DFT results

Task: estimate the r2SCAN result for orthorhombic InGa₃PSb₂As (space group No. 25).
Answer: ΔHf -0.3 eV atom⁻¹

Q: What does rVV10 give for triclinic MoN₂F₄ (space group No. 2) (under an applied pressure of 4 GPa)?
A: The lowest Γ-point phonon frequency excluding acoustic modes (imaginary reported as negative) is 41.31 cm-1.

In the lab, unstrained TaS2 (2H, P63/mmc) shows a highest zone-centre phonon of 400 cm⁻¹ (Raman spectroscopy).
Task: estimate the rVV10 result for 4Hb-TaS₂ (space group No. 194) (-2.25% (11-20) biaxial strain, out-of-plane dimension fixed) (remark: without LO-TO splitting).
Answer: ω_max(Γ) 386 cm-1

Task: estimate the LDA result for tetragonal BaV₂P₂ (space group No. 139).
Answer: density of states within about 0.2 eV of the Fermi energy 0.629 states/eV per atom

Q: What does SOGGA give for tetragonal Co₃Al (space group No. 139)?
A: The volume per atom is 11 A^3/atom.

Task: estimate the r²SCAN-L result for tetragonal MnCo₂Ga₃ (space group No. 123).
Answer: density of states within about 0.4 eV of the Fermi energy 0.471 states/eV per atom, degree of spin polarisation around EF -7.29 % and largest local magnetic moment (spin contribution) 2.557 μB

Q: What does HSE06 give for tetragonal BeHg₃S₄ (space group No. 121) (ε_biax = +1% in the (001) plane)?
A: The lowest Γ-point phonon frequency excluding acoustic modes (imaginary reported as negative) is 35.00 cm-1.

Q: What does PET-OMat-S (machine-learned potential) give for cubic ReSTe (space group No. 216)?
A: The lowest Γ-point phonon frequency excluding acoustic modes (imaginary reported as negative) is 83.41 cm-1.